1. Mg3TeO6 (R-3): r²SCAN volume 10.9 Å³/atom
2. Ca4CdTl3 (I4/mmm): r²SCAN bulk modulus 37 GPa
3. D019 yttrium trialuminide(0001) slab (P63/mmc): r²SCAN work function 4.02 eV
4. akimotoite (magnesium metasilicate): r²SCAN volume 8.8 Å³/atom [measured: volume = 8.75 Å³/atom (diffraction)]
5. Sr3Ni6Si2P4 (Immm): r²SCAN formation energy -0.79 eV/atom
6. Li4Cr5Ti3O16 (Cm): r²SCAN+U largest atomic moment 2.47 μB, magnetisation 0.59 T, lead of parallel spins over the best other order 1 meV per magnetic atom
7. gamma-indium(III) selenide(11-20) slab: r²SCAN surface energy 0.37 J/m2
8. KRh4Sb12 (Im-3), (310) surface: r²SCAN surface energy 0.82 J/m2
9. Na2PdH2 (I4/mmm): r²SCAN resistivity at 300 K of a square wire 8 nm wide in r2SCAN, with any correction for spin-orbit coupling 67.4 μΩ cm, Drude lifetime of the electrons at 300 K in r2SCAN, with any correction for spin-orbit coupling 47.0 fs, phonon-limited resistivity at 77 K by Ziman's formula 4.49 μΩ cm, plasma energy in r2SCAN, with any correction for spin-orbit coupling 1.69 eV, rise of the phonon-limited resistivity with temperature at 300 K in r2SCAN, with any correction for spin-orbit coupling 0.499 % per K, ratio of the highest to the lowest resistivity by direction in r2SCAN, with any correction for spin-orbit coupling 13.40
10. Hf2ZrGeO8 (I-42m): HSE highest vibration at Γ, without the longitudinal shift, in HSE06 779 cm⁻¹, strength of the strongest infrared line in HSE06 3615 km/mol per formula unit, strength per volume of all the infrared lines in HSE06 89.63 km/mol per Å³, share of the strongest infrared line in the strength of all, in HSE06 31 %, frequency of the strongest infrared line in HSE06 569 cm⁻¹
11. Pd5Ag4 (I4/mmm): r²SCAN magnetic moment 0.00 μB/atom
12. La3As2Te (C2/m), (131) surface: r²SCAN surface energy 0.57 J/m2
13. In3GaN4 (Cm): HSE computed least direct gap 1.01 eV
14. Sr3Ga2O6 (Cmc21): r²SCAN shear modulus 31 GPa, Young's modulus 76 GPa
15. CdGeTeO6 (P312): HSE computed band gap 3.77 eV
16. Mg2Ni2Sn (P4/mbm): r²SCAN formation energy -0.14 eV/atom
17. ZrPd2 (I4/mmm): r²SCAN phonon-limited resistivity at 300 K along the best direction in r2SCAN 13.39 μΩ cm
18. Ti3Co4Ga (R-3m): r²SCAN formation energy -0.47 eV/atom
19. GaGe2Sb (I-42d): r²SCAN+rVV10 density 5.44 g/cm³, energy above competing phases 111 meV/atom, cohesive energy 3.48 eV/atom
20. Ni2Co(PO4)2 (P21): r²SCAN+U, with HSE06's ε∞ static dielectric constant 6.6
21. Cd4Te3Se (Pmm2): r²SCAN+rVV10 lattice thermal conductivity along a at 300 K by the Boltzmann equation in r2SCAN 3.91 W/(m K), lattice thermal conductivity along b at 300 K by the Boltzmann equation in r2SCAN 3.47 W/(m K), lattice thermal conductivity along c at 300 K by the Boltzmann equation in r2SCAN 3.60 W/(m K), free path beyond which half of the heat is carried at 300 K by the Boltzmann equation in r2SCAN 126.5 nm, mean lattice thermal conductivity with one isotope of each element at 300 K by the Boltzmann equation in r2SCAN 3.69 W/(m K), share of the heat-carrying phonons' scattering that is by four-phonon collisions at 300 K by the Boltzmann equation in r2SCAN 30.0 %
22. SrIn2P2 (P63/mmc): r²SCAN+rVV10 formation energy -0.78 eV/atom
23. Fe5GaAl2 (P4/mmm): r²SCAN magnetic moment 1.52 μB/atom
24. Ag2CdSiTeSe3 (P1): r²SCANh computed least direct gap 1.74 eV, computed band gap with spin-orbit coupling 1.64 eV, density 5.52 g/cm³, energy above competing phases 33 meV/atom